First-principles data

r2SCAN meta-GGA gives As4 B1 In4 Sb1 [#160] (at 3 GPa) a volume of 25.7 Å³/atom.
r2SCAN+D4 gives Ba1 Br1 Cl1 H1 [#6] (under biaxial strain of +1% in the (001) plane, other dimensions fixed) a lowest optical phonon at the zone centre (negative if imaginary) of 46.11 cm⁻¹, a mean electronic relative permittivity of 2.975 and a long-wavelength refractive index (mean over directions) of 1.725.
r2SCAN meta-GGA gives Cu3 Pt1 Rh2 [#38] a lattice constant a of 3.818 Å, a lattice constant b of 3.760 Å, a lattice constant c of 10.87 Å, a density of 12.59 g/cm³, a mean distance to the nearest neighbour of 2.574 Å and a shortest distance from Pt to its first shell of neighbours of 2.630 Å.
r2SCANh predicts that Ba1 Br2 I2 Sr1 [#31] (remark: doubtful: it includes the strain energy of another functional's geometry) has an energy of mixing from BaIBr and SrIBr in the Pnma structure of 5.670 meV/atom.
r2SCAN meta-GGA gives Bi2 O1 Te2 [#36] a density of 7.676 g/cm³, a mean distance to the nearest neighbour of 2.553 Å, a lattice constant a of 4.201 Å, a lattice constant b of 16.69 Å, a lattice constant c of 8.507 Å and a mean distance from the Te site to its first shell of neighbours of 3.337 Å.
HISS+SOC predicts that half-Heusler LaPtBi [F-43m] has a computed band gap of 0.00 eV.
PET-OMAD-S (machine-learned potential) gives α-diplatinum silicide (biaxial ε∥ = -1.2%, (100) plane) a volume of 15.1 Å³/atom. Experimentally, unstrained Pt2Si (I4/mmm) has a volume of 15.49 Å³/atom (diffraction).
HSE06 hybrid DFT predicts that MgCdS2 [P-4m2] has a computed band gap of 3.17 eV.
r2SCAN meta-GGA predicts that Pt5 Ta1 [#65] (at 8 GPa) has a longest distance from Ta to its first shell of neighbours of 2.781 Å and a change in volume of -2.735 %.
DFT-LDA gives Al1 As1 In2 P2 [#119] (under biaxial strain of +1.6% in the (001) plane, other dimensions fixed) an energy relative to the unstrained cell of 6.051 meV/atom and a mean in-plane stress, positive in tension of 2.409 GPa.
DFT-LDA gives As2 Cd1 Hf1 [#166] a density of states within about 0.2 eV of the Fermi level of 0.294 states/eV per atom and a mean Fermi velocity of 5.423 10⁵ m/s.
DFT (PBEsol) predicts that P1 Pt1 Y2 [#38] has a Poisson's ratio (Hill average) of 0.285, a longitudinal speed of sound in a polycrystal of 4.784 km/s, a transverse speed of sound in a polycrystal of 2.623 km/s and an elastic Debye temperature of 316.0 K.
rev-vdW-DF2 predicts that Cu3As [Pm-3m] (remark: without LO-TO splitting) has a top optical phonon of 316 cm-1.
MACE-MPA-0 (machine-learned potential) gives MgZnCdBeSe4 [I-4] an energy of formation of -0.83 eV/atom.
DFT-LDA predicts that Eu4 S1 Se2 Te1 [#65] has a net moment of 3.47 μB/atom.
HSE06 hybrid DFT predicts that Br6 Ge1 Tl1 Y1 [#149] has a computed smallest direct gap of 4.265 eV and a hole mass (harmonic mean over directions) of 1.962 m_e.
AFQMC predicts that MgI2 [R-3m] has a cohesive energy of 2.730 eV/atom. As measured, MgI2 (P-3m1) has a cohesive energy of 180 kcal/mol, or 2.602 eV per atom.
r2SCAN meta-GGA predicts that Hf1 O4 Sr2 [#55] (under biaxial strain of +3% in the (001) plane, other dimensions fixed) has an energy relative to the unstrained cell of 22.04 meV/atom and a mean in-plane stress, positive in tension of 7.332 GPa.
r2SCAN meta-GGA gives Ba2AlTaO6 [Fm-3m] (at 2 GPa) a lowest optical phonon at the zone centre (negative if imaginary) of 143.2 cm⁻¹, a mean electronic relative permittivity of 4.319, a long-wavelength refractive index (mean over directions) of 2.078 and a birefringence (extraordinary less ordinary index) of 0.000.
rMS-RPBEl predicts that Ca1 Te3 Y2 [#164] has a volume of 30.7 Å³/atom.
DFT-LDA predicts that Ru1 Ta2 [#123] has a density of states within about 0.2 eV of the Fermi level of 0.836 states/eV per atom.
r2SCAN+SOC gives Cu1 Pd1 Sn1 Zn1 [#119] a density of states within about 0.2 eV of the Fermi level of 0.271 states/eV per atom and a mean Fermi velocity of 8.378 10⁵ m/s.
DFT (PBEsol) predicts that Co1 Rh2 Sb1 [#139] has a lowest optical phonon at the zone centre (negative if imaginary) of 121.3 cm⁻¹.
r2SCAN meta-GGA gives Pd1 Se1 Sr2 [#166] a density of 4.901 g/cm³, a mean distance to the nearest neighbour of 3.126 Å, a lattice constant a of 4.391 Å, a lattice constant c of 21.95 Å and a mean distance from the Sr site to its 6 nearest neighbours of 3.126 Å.
DFT (PBEsol) predicts that VRuF6 [R-3] has a net moment of 0.12 μB/atom.
r2SCAN meta-GGA predicts that Al1 Hf2 Ni1 [#25] has an energy of formation of -0.29 eV/atom.
DFT (PBEsol) predicts that Pb2 Se1 Sn2 Te3 [#160] (biaxial ε∥ = +1%, (0001) plane) has a lowest optical phonon at the zone centre (negative if imaginary) of 23.26 cm⁻¹.
r2SCAN meta-GGA gives Au1 Cd1 Ni1 Sr1 [#160] (biaxial ε∥ = +3%, (11-20) plane) (remark: without LO-TO splitting) a top optical phonon of 196 cm-1.
DFT (PBEsol) gives Ca1 Mg2 Sb2 [#164] (remark: without LO-TO splitting) a top optical phonon of 244 cm-1.
r2SCAN meta-GGA predicts that Be1 Na1 P1 [#187] (remark: doubtful) has a hole mass (harmonic mean over directions) of 0.610 m_e.
HSEsol gives Ag2 Sb1 [#225] a density of states within about 0.2 eV of the Fermi level of 0.329 states/eV per atom and a mean Fermi velocity of 10.78 10⁵ m/s.
SevenNet-l3i5 (machine-learned potential) predicts that Co1 Fe4 Ni1 [#10] (remark: doubtful: the cell and its end members may not have kept one structure) has an energy of mixing from Fe2Co and Fe2Ni in the I4/mmm structure of 10.60 meV/atom.